Crystal  Space group  System  experiment  Functional  Result
Sr3PbSe4  #221  -  -  PET-OMAD-S (machine-learned potential)  shear modulus (Hill average) 25.28 GPa; Young's modulus (Hill average) 63.60 GPa; highest zone-centre vibration of the computed cell 147.4 cm⁻¹; energy of mixing from SrSe and PbSe in the Fm-3m structure -6.246 meV/atom; Poisson's ratio (Hill average) 0.258; longitudinal speed of sound in a polycrystal 3.740 km/s
ordered Ge0.5Si0.5C  #115  +1% biaxial strain in the (100) plane  -  DFT-PBEsol  shear modulus (Hill average) 164.2 GPa; Young's modulus (Hill average) 382.5 GPa; energy relative to the unstrained cell 3.282 meV/atom; mean in-plane stress, positive in tension 4.928 GPa; Poisson's ratio (Hill average) 0.165
GaAlNP  Pmm2  -  -  DFT-PBEsol  shear modulus (Hill average) 64.19 GPa; Young's modulus (Hill average) 163.7 GPa; Poisson's ratio (Hill average) 0.275; Vickers hardness (empirical estimate) 9.693 GPa; longitudinal speed of sound in a polycrystal 7.285 km/s; transverse speed of sound in a polycrystal 4.056 km/s
zinc-blende InSb  F-43m  -  shear modulus 24.2 GPa (zincblende, isotropic polycrystal average), Young's modulus 61.9 GPa (zincblende, isotropic polycrystal average), C11 68.47 GPa (zincblende, 298 K), C12 36.7 GPa (ZnS type, single crystal, adiabatic), C44 30.2 GPa (ZnS type, single crystal, adiabatic), Poisson's ratio 0.298 (isotropic average of measured elastic constants)  DFT-PBEsol  shear modulus (Hill average) 20.52 GPa; Young's modulus (Hill average) 53.07 GPa; elastic constant C11 61.00 GPa; elastic constant C12 33.66 GPa; elastic constant C44 26.94 GPa; Poisson's ratio (Hill average) 0.293
rock-salt CsF  Fm-3m  -  shear modulus 9.61 GPa (NaCl structure, polycrystal, 298 K, Voigt-Reuss-Hill average of single-crystal constants, from single-crystal elastic constants), Young's modulus 25.41 GPa (NaCl structure, polycrystal, 298 K, Voigt-Reuss-Hill average of single-crystal constants, from single-crystal elastic constants), C11 44.06 GPa (NaCl structure), C12 13.8 GPa (NaCl structure, single crystal, 298 K, adiabatic, ultrasonic), C44 7.58 GPa (rocksalt)  DFT-PBEsol  shear modulus (Hill average) 10.96 GPa; Young's modulus (Hill average) 28.83 GPa; elastic constant C11 50.33 GPa; elastic constant C12 13.80 GPa; elastic constant C44 7.68 GPa; highest zone-centre vibration of the computed cell 133.2 cm⁻¹
In2BPAs2  I-4m2  -  -  DFT-PBEsol  shear modulus (Hill average) 34.28 GPa; Young's modulus (Hill average) 89.21 GPa; elastic constant C11 114.3 GPa; elastic constant C12 45.67 GPa; elastic constant C13 56.75 GPa; elastic constant C33 130.7 GPa
IrAsSe  #198  -  -  DFT-PBEsol  shear modulus (Hill average) 106.0 GPa; Young's modulus (Hill average) 264.4 GPa; elastic constant C11 360.5 GPa; elastic constant C12 82.02 GPa; elastic constant C44 88.15 GPa
α-MgH2  -  -  -  PET-OMAD-S (machine-learned potential)  shear modulus (Hill average) 30.36 GPa; Young's modulus (Hill average) 76.58 GPa; elastic constant C11 70.96 GPa; elastic constant C12 44.65 GPa; elastic constant C13 33.29 GPa; elastic constant C33 124.4 GPa
MgTiB4  Pmmm  -  -  PET-OMAD-S (machine-learned potential)  shear modulus (Hill average) 184.5 GPa; Young's modulus (Hill average) 409.8 GPa; highest zone-centre vibration of the computed cell 872.0 cm⁻¹; energy of mixing from MgB2 and TiB2 in the P6/mmm structure 40.39 meV/atom; Poisson's ratio (Hill average) 0.111; longitudinal speed of sound in a polycrystal 10.81 km/s
AlBP2  #160  -  -  PET-OMAD-S (machine-learned potential)  shear modulus (Hill average) 63.34 GPa; Young's modulus (Hill average) 158.0 GPa; elastic constant C11 174.3 GPa; elastic constant C12 57.39 GPa; elastic constant C13 54.85 GPa; elastic constant C33 271.4 GPa
CuRh3  Pm-3m  -  -  DFT-PBEsol  shear modulus (Hill average) 108.6 GPa; Young's modulus (Hill average) 285.4 GPa; highest zone-centre vibration of the computed cell 235.6 cm⁻¹; energy of mixing from Rh and Cu in the Fm-3m structure 116.6 meV/atom; Poisson's ratio (Hill average) 0.314; longitudinal speed of sound in a polycrystal 5.826 km/s
Rb2NaInF6  #225  -  -  DFT-PBEsol  shear modulus (Hill average) 22.89 GPa; Young's modulus (Hill average) 58.11 GPa; elastic constant C11 81.30 GPa; elastic constant C12 22.26 GPa; elastic constant C44 19.30 GPa
ordered KI0.75Cl0.25  #221  -  -  PET-OMAD-S (machine-learned potential)  shear modulus (Hill average) 6.42 GPa; Young's modulus (Hill average) 16.67 GPa; highest zone-centre vibration of the computed cell 122.4 cm⁻¹; Poisson's ratio (Hill average) 0.298; longitudinal speed of sound in a polycrystal 2.750 km/s; transverse speed of sound in a polycrystal 1.476 km/s
RbCl  #166  -  RbCl (Fm-3m): transverse speed of sound 1.658 km/s (isotropic speed); RbCl (NaCl structure, Fm-3m): Young's modulus 19.73 GPa (polycrystal, 298 K, Voigt-Reuss-Hill average of single-crystal constants, from single-crystal elastic constants); RbCl (rock salt, Fm-3m): shear modulus 7.73 GPa (300 K, Hill average from single-crystal stiffnesses, ultrasonic pulse), Poisson's ratio 0.296 (300 K, Hill average of single-crystal elastic constants, resonance), longitudinal speed of sound 3.074 km/s (298 K, Hill average of single-crystal elastic constants, ultrasonic pulse)  PET-OMAD-S (machine-learned potential)  shear modulus (Hill average) 11.35 GPa; Young's modulus (Hill average) 28.57 GPa; highest zone-centre vibration of the computed cell 123.2 cm⁻¹; Poisson's ratio (Hill average) 0.259; longitudinal speed of sound in a polycrystal 3.194 km/s; transverse speed of sound in a polycrystal 1.822 km/s
fergusonite LaNbO4  C2/c  at 8 GPa  -  PET-OMAD-S (machine-learned potential)  shear modulus (Hill average) 39.80 GPa; Young's modulus (Hill average) 110.1 GPa; Poisson's ratio (Hill average) 0.384; longitudinal speed of sound in a polycrystal 5.792 km/s; transverse speed of sound in a polycrystal 2.517 km/s; elastic Debye temperature 359.7 K
wulfenite (PbMoO4)  #88  -  shear modulus 25.05 GPa (298 K, Hill average from single-crystal elastic constants, ultrasonic pulse), Young's modulus 66 GPa, C11 108 GPa (single crystal, 293 K), C12 63.2 GPa (experiment of Gabrielyan 1975), C13 52.8 GPa (single crystal), C33 92 GPa (ultrasound velocities)  DFT-PBEsol  shear modulus (Hill average) 26.55 GPa; Young's modulus (Hill average) 71.20 GPa; elastic constant C11 114.0 GPa; elastic constant C12 69.99 GPa; elastic constant C13 53.90 GPa; elastic constant C33 96.05 GPa
ScRh  R-3m  -  -  DFT-PBEsol  shear modulus (Hill average) 61.79 GPa; Young's modulus (Hill average) 163.6 GPa; elastic constant C11 237.4 GPa; elastic constant C12 112.8 GPa; elastic constant C13 113.1 GPa; elastic constant C33 236.7 GPa
xenotime YPO4  -  -  -  DFT-PBEsol  shear modulus (Hill average) 63.94 GPa; Young's modulus (Hill average) 167.5 GPa; elastic constant C11 271.3 GPa; elastic constant C12 31.29 GPa; elastic constant C13 97.68 GPa
TaNbWC3  #107  -  -  PET-OMAD-S (machine-learned potential)  shear modulus (Hill average) 143.5 GPa; Young's modulus (Hill average) 373.2 GPa; elastic constant C11 499.2 GPa; elastic constant C12 291.3 GPa; elastic constant C13 158.4 GPa; elastic constant C33 589.4 GPa
InTe  #225  at 6 GPa  -  PET-OMAD-S (machine-learned potential)  shear modulus (Hill average) 22.62 GPa; Young's modulus (Hill average) 61.91 GPa; elastic constant C11 144.6 GPa; elastic constant C12 45.31 GPa; elastic constant C44 12.52 GPa; Poisson's ratio (Hill average) 0.368
ordered In0.5Al0.5P  #156  -  -  PET-OMAD-S (machine-learned potential)  shear modulus (Hill average) 34.08 GPa; Young's modulus (Hill average) 88.47 GPa; elastic constant C11 120.0 GPa; elastic constant C12 54.52 GPa; elastic constant C13 40.27 GPa; elastic constant C33 147.3 GPa
MgAgBi  #216  -  -  PET-OMAD-S (machine-learned potential)  shear modulus (Hill average) 14.44 GPa; Young's modulus (Hill average) 39.71 GPa; elastic constant C11 63.25 GPa; elastic constant C12 47.81 GPa; elastic constant C44 21.93 GPa; Poisson's ratio (Hill average) 0.375
fcc La  #225  -  C11 34.5 GPa (fcc, single crystal, 298 K, metastable fcc phase), C12 20.4 GPa (fcc, single crystal, 298 K, metastable fcc phase), C44 18 GPa (fcc, single crystal, 298 K, metastable fcc phase); La (A3 (hexagonal), P63/mmc): Young's modulus 38.44 GPa; La (P63/mmc): shear modulus 15.2 GPa (polycrystal, 298 K)  PET-OMAD-S (machine-learned potential)  shear modulus (Hill average) 1.61 GPa; Young's modulus (Hill average) 4.74 GPa; elastic constant C11 30.50 GPa; elastic constant C12 26.46 GPa; elastic constant C44 1.39 GPa; highest zone-centre vibration of the computed cell 57.79 cm⁻¹
NbP  #109  at 3 GPa  NbP (tetragonal non-centrosymmetric, I41md) at ambient pressure: C11 350 GPa (single crystal, 77 K, ultrasound pulse-echo); NbP (tetragonal, I41md) at ambient pressure: C33 280 GPa (1.8 K, ultrasound pulse-echo with density)  PET-OMAD-S (machine-learned potential)  shear modulus (Hill average) 96.95 GPa; Young's modulus (Hill average) 248.5 GPa; elastic constant C11 307.4 GPa; elastic constant C12 166.2 GPa; elastic constant C13 132.0 GPa; elastic constant C33 251.6 GPa
AlYO3  #156  -  -  PET-OMAD-S (machine-learned potential)  shear modulus (Hill average) 31.34 GPa; Young's modulus (Hill average) 83.23 GPa; elastic constant C11 261.4 GPa; elastic constant C12 128.1 GPa; elastic constant C13 65.28 GPa; elastic constant C33 44.74 GPa
CoCuAl2  #225  -  -  PET-OMat-S (machine-learned potential)  shear modulus (Hill average) 61.29 GPa; Young's modulus (Hill average) 161.2 GPa; elastic constant C11 180.0 GPa; elastic constant C12 127.4 GPa; elastic constant C44 106.8 GPa; Poisson's ratio (Hill average) 0.315
HfTi2N3  #139  -  -  PET-OMAD-S (machine-learned potential)  shear modulus (Hill average) 153.8 GPa; Young's modulus (Hill average) 382.5 GPa; elastic constant C11 462.0 GPa; elastic constant C12 204.8 GPa; elastic constant C13 96.75 GPa; elastic constant C33 520.0 GPa
cubic BAs  #216  -  shear modulus 128 GPa (zinc blende, single crystal, from measured elastic constants), Young's modulus 388 GPa (cubic, single crystal), C11 291 GPa (single crystal, 295 K, picosecond interferometry), C12 79.5 GPa (cubic, single crystal, 298 K), C44 149 GPa (cubic, single crystal, 298 K)  PET-OMAD-S (machine-learned potential)  shear modulus (Hill average) 107.7 GPa; Young's modulus (Hill average) 254.8 GPa; elastic constant C11 243.3 GPa; elastic constant C12 79.04 GPa; elastic constant C44 129.2 GPa; highest zone-centre vibration of the computed cell 727.5 cm⁻¹
ordered Sc0.5Ga0.5N  #156  -1.5% biaxial strain in the (0001) plane  -  DFT-PBEsol  shear modulus (Hill average) 57.62 GPa; Young's modulus (Hill average) 155.2 GPa; elastic constant C11 272.8 GPa; elastic constant C12 129.1 GPa; elastic constant C13 123.4 GPa
Hf2TiC2N  #164  -  -  PET-OMAD-S (machine-learned potential)  shear modulus (Hill average) 177.4 GPa; Young's modulus (Hill average) 427.5 GPa; elastic constant C11 466.2 GPa; elastic constant C12 123.4 GPa; elastic constant C13 133.8 GPa; elastic constant C33 457.1 GPa
ordered Hg0.5Zn0.5S0.5Se0.5  #156  -  -  DFT-PBEsol  shear modulus (Hill average) 19.91 GPa; Young's modulus (Hill average) 53.70 GPa; elastic constant C11 79.60 GPa; elastic constant C12 44.56 GPa; elastic constant C13 43.15 GPa; elastic constant C33 118.2 GPa
ordered KO3Br0.5Cl0.5  #160  -  -  SevenNet-0 (machine-learned potential)  shear modulus (Hill average) 4.40 GPa; Young's modulus (Hill average) 11.86 GPa; elastic constant C11 26.11 GPa; elastic constant C12 15.38 GPa; elastic constant C13 8.81 GPa; elastic constant C33 12.04 GPa